formula & space group & case & functional & result & expt. \\
\hline
Hf2V2N3 & Imm2 & - & PBEsol & density of electronic states g(E) within roughly 0.2 eV on either side of the Fermi level 0.545 states/eV per atom; Hill-averaged shear modulus G$_{H}$ 129.7 GPa; VRH Young's modulus 330.9 GPa; Poisson's ratio (Voigt–Reuss–Hill average) 0.276; v$_{L}$ (polycrystal) 6.308 km/s; shear sound speed (polycrystalline) 3.511 km/s & - \\
lithium iridium sulfide LiIrS$_{2}$ & #166 & - & CAM-B3LYP & calculated bandgap energy 5.05 eV & - \\
GeSi & #51 & +3% biaxial strain in the (010) plane & Tersoff (force field) & elastic strain energy 21.44 meV atom⁻¹; mean in-plane stress σ$_{∥}$ (positive = tensile) 5.123 GPa & - \\
Hf-Pt-Pd compound HfPtPd$_{2}$ & #139 & - & PBEsol & electron-phonon resistivity at 300 K 11.6 μΩ·cm & - \\
tantalum ruthenium nitride TaRuN$_{2}$ & #51 & - & optB86b-vdW & calculated bandgap energy 0.00 eV & - \\
Ta-Pd compound Ta$_{4}$Pd & #69 & - & r2SCAN & density of electronic states g(E) within roughly 0.2 eV on either side of the Fermi level 0.958 states/eV per atom & - \\
L21 AlCu$_{2}$Ti & - & - & EAM (force field) & V/N 14.5 Å^3/atom & volume = 13.66 Å³/atom (diffraction) \\
ScAlCO & P63mc & - & PET-MAD-S 1.6 (machine-learned potential) & average lattice thermal conductivity at room temperature 25.30 W/mK; κ$_{L}$ (⊥ c, 300 K) 26.71 W/mK; κ$_{ph}$ ∥ c at room temperature 22.45 W/mK; mean κ$_{lat}$ of the monoisotopic crystal at room temperature 25.31 W/mK & - \\